First-principles data

ordered YSe0.5S0.5 [R-3m] by r²SCAN -> atomic volume 22.6 A^3/atom
YbAgGe [P-62m] by r²SCAN -> atomic volume 20.6 A^3/atom [measured: volume = 19.81 Å³/atom (diffraction)]
LaNi5Ge2 [Immm] by r²SCAN -> atomic volume 14.5 A^3/atom
Hf3AsP2 [P63/mmc] by r²SCAN -> atomic volume 18.4 A^3/atom
Zr3Cu4Ge2 [P-62m] by r²SCAN -> atomic volume 15.8 A^3/atom
Y5IrS4 [I4/mmm] by r²SCAN -> atomic volume 21.8 A^3/atom
SrIn2SnBr6 [R3] by r2SCAN+rVV10 -> atomic volume 36.1 A^3/atom
Hf2TaMn3 [P63/mmc] by r²SCAN -> atomic volume 16.7 A^3/atom
RaMnOsO6 [C2] by r2SCAN+U -> atomic volume 14.9 A^3/atom
Sc2Rh5BeB2 [P4/mbm] by r²SCAN -> atomic volume 12.5 A^3/atom
K2VTe3 [P-1] by r2SCAN+rVV10 -> atomic volume 36.6 A^3/atom
BaCr2PaO8 [P-1] by r2SCAN+U -> atomic volume 17.6 A^3/atom
CaLaPd4 [F-43m] by r²SCAN -> atomic volume 19.4 A^3/atom
Co2MnO6 [P-1] by r2SCAN+U+rVV10 -> atomic volume 10.1 A^3/atom
Cs3Tl2I3Br2 [I4/mmm] by r2SCAN+rVV10 -> atomic volume 54.0 A^3/atom
KSmSe4 [P4/nbm] by r2SCAN+rVV10 -> atomic volume 27.1 A^3/atom
Sc3MnPd2 [Pmmm] by r²SCAN -> atomic volume 18.2 A^3/atom
Li3MnAsO6 [C2] by r2SCAN+U -> atomic volume 9.1 A^3/atom
ordered NiGe0.75Si0.25 [Pm] by r²SCAN -> atomic volume 12.9 A^3/atom
MgHf2Ni9 [P4/mmm] by r²SCAN -> atomic volume 12.3 A^3/atom
Ca2LuRuO6 [C2/m] by r²SCAN -> atomic volume 12.6 A^3/atom
KSbF5 [Cm] by r²SCAN -> atomic volume 17.5 A^3/atom
CaRh2Ga2 [P4/mbm] by r²SCAN -> atomic volume 16.1 A^3/atom
ScFeGa3 [Pm-3m] by r²SCAN -> atomic volume 15.6 A^3/atom